PbCuZr in P6₃/mmc; GGA-PBE; ρ_calc: 10.07 g/cm^3; nearest-neighbor distance averaged over all atoms: 2.815 Å; unit-cell parameter a: 4.613 Å; c-axis length: 6.476 Å; average Zr-site bond length (12 nearest neighbors): 3.117 Å
InGaS2 in R3m; PBE+D3(BJ); ρ_calc: 4.358 g/cm^3; nearest-neighbor distance averaged over all atoms: 2.442 Å; unit-cell parameter a: 3.726 Å; c-axis length: 23.65 Å; average S-site bond length (3 nearest neighbors): 2.442 Å
WC-type ZrTe; GGA-PBEsol; ρ_calc: 7.842 g/cm^3; nearest-neighbor distance averaged over all atoms: 2.887 Å; unit-cell parameter a: 3.730 Å; c-axis length: 3.845 Å; shortest distance between zirconium and a neighbouring atom: 2.887 Å [experiment: a = 3.76, c = 3.86 Å (diffraction)]
CSiO₄ in F-43m; GGA-PBE; ρ_calc: 2.127 g/cm^3; nearest-neighbor distance averaged over all atoms: 1.412 Å; unit-cell parameter a: 6.876 Å; average C-site bond length (4 nearest neighbors): 1.374 Å
ZrTiN2 in R-3m; r²SCAN; ρ_calc: 6.413 g/cm^3; nearest-neighbor distance averaged over all atoms: 2.189 Å; unit-cell parameter a: 3.133 Å; c-axis length: 15.27 Å; average Ti-site bond length (6 nearest neighbors): 2.165 Å
Zr₂BiKSe₆ in P4/mmm; GGA-PBE; ρ_calc: 5.174 g/cm^3; nearest-neighbor distance averaged over all atoms: 2.806 Å; unit-cell parameter a: 5.319 Å; c-axis length: 10.26 Å; average Zr-site bond length (6 nearest neighbors): 2.655 Å
TaAlAs in C2; GGA-PBEsol; ρ_calc: 9.801 g/cm^3; nearest-neighbor distance averaged over all atoms: 2.626 Å; unit-cell parameter a: 4.915 Å; b: 8.581 Å; c-axis length: 6.820 Å; conventional unit cell angle β: 91.31 °
ordered Sn₀.₅Ge₀.₅S in Pmc2₁; rev-vdW-DF2; ρ_calc: 4.683 g/cm^3; nearest-neighbor distance averaged over all atoms: 2.499 Å
B2 NiAl in Pm-3m, -2% biaxial strain in the (110) plane; GGA-PBE; ρ_calc: 6.047 g/cm^3; nearest-neighbor distance averaged over all atoms: 2.456 Å; distance from aluminum to the closest atom in its first coordination shell: 2.456 Å; d_max from Al to its first coordination shell: 2.508 Å; lattice strain perpendicular to the (110) planes: 1.127 % [experiment: unstrained NiAl (Pm-3m): density 5.86 g/cm³]
TlInNSb in P3m1; GGA-PBEsol; ρ_calc: 8.184 g/cm^3; nearest-neighbor distance averaged over all atoms: 2.383 Å; unit-cell parameter a: 3.435 Å; c-axis length: 9.032 Å; average distance from the Tl site to its first coordination shell: 2.377 Å
antifluorite Li₂Se in Fm-3m, +1% biaxial strain in the (110) plane; GGA-PBE; ρ_calc: 2.805 g/cm^3; nearest-neighbor distance averaged over all atoms: 2.604 Å; distance from selenium to the closest atom in its first coordination shell: 2.604 Å; d_max from Se to its first coordination shell: 2.623 Å; lattice strain perpendicular to the (110) planes: -0.449 % [experiment: unstrained Li2Se (fluorite, Fm-3m): density 2.83 g/cm³ (X-ray)]
ordered SnSe₀.₅Te₀.₅ in R-3m; GGA-PBE; ρ_calc: 6.090 g/cm^3; nearest-neighbor distance averaged over all atoms: 3.084 Å; unit-cell parameter a: 4.411 Å; c-axis length: 21.55 Å; average Sn-site bond length (6 nearest neighbors): 3.118 Å
InGaN2 in P3m1; GGA-PBEsol; ρ_calc: 6.586 g/cm^3; nearest-neighbor distance averaged over all atoms: 1.993 Å; unit-cell parameter a: 3.354 Å; c-axis length: 5.501 Å; average distance from the Ga site to its first coordination shell: 1.923 Å
SnSi₂ in Cm; GGA-PBEsol; ρ_calc: 3.980 g/cm^3; nearest-neighbor distance averaged over all atoms: 2.458 Å; unit-cell parameter a: 17.90 Å; b: 4.094 Å; c-axis length: 8.178 Å; conventional unit cell angle β: 103.0 °
Au₄Fe in R-3m; GGA-PBE; ρ_calc: 16.48 g/cm^3; nearest-neighbor distance averaged over all atoms: 2.787 Å; unit-cell parameter a: 2.896 Å; c-axis length: 35.12 Å; average Au-site bond length (12 nearest neighbors): 2.908 Å
HfO₂ in Pnma; GGA-PBE; ρ_calc: 5.587 g/cm^3; nearest-neighbor distance averaged over all atoms: 1.988 Å; unit-cell parameter a: 6.457 Å; b: 4.003 Å; c-axis length: 9.682 Å; average Hf-site bond length (5 nearest neighbors): 2.033 Å [experiment: HfO2 (phase not stated): density 10.2 g/cm³]